Calculated properties

[PET-MAD-S 1.6+D3(BJ) (machine-learned potential)] CH8AsN3O4 (space group P21/c), at 8 GPa: volume = 7.3 Å³ per atom [expt.: CH8AsN3O4 (P21/c) at ambient pressure: volume 9.58 Å³/atom (295 K, diffraction)]
[GGA-PBEsol] C11b Cr₂Al, at p = 6 GPa: volume = 11.9 Å³ per atom